Simulation summary

## Li2VNbSe6 in P4/m, tetragonal, same cell size and shape as Li2TaNbSe6
PBE results
calculated band gap: 0.00 eV

## ZnTe in P63mc
RPBE results
calculated band gap: 1.48 eV
experiment: ZnTe (sphalerite, F-43m): band gap = 2.25 eV (at Γ)

## YSc2In2N5 in I4/mmm, tetragonal
PBEsol results
calculated band gap: 0.42 eV

## ScInGaAlO6 in R3, rhombohedral
GLLB-SC results
calculated band gap: 5.49 eV

## Zn2HfSnO6 in R3
LDA results
calculated band gap: 2.75 eV

## SnSi6C7 in R3m, rhombohedral, +2% biaxial strain parallel to (0001)
r2SCAN results
calculated band gap: 1.21 eV

## Cd3ZnS4 in P3m1, -2.4% biaxial strain in the (0001) plane
HSE06@PBE results
calculated band gap: 2.26 eV

## cubic perovskite potassium lead tribromide in Pm-3m, cubic
GW (G0W0 from PBE) results
calculated band gap: 2.48 eV

## Ga2AlN3 in P3m1
PBE0@PBE results
calculated band gap: 4.29 eV
experiment: Ga2AlN3 (alloy, P63mc): band gap = 4.09 eV (film, photoluminescence peak)

## cubic lanthanum aluminate, -1.2% biaxial strain parallel to (111)
GW (G0W0 from PBE) results
calculated band gap: 4.83 eV
experiment: unstrained LaAlO3 (perovskite, R-3c): band gap = 5.6 eV

## BaTiO2S in P4/mmm, tetragonal, at 7.5 GPa
PBEsol+U results
calculated band gap: 0.77 eV

## CoMnP in P-62m, +1.5% uniaxial strain along [1-100]
PBEsol results
calculated band gap: 0.00 eV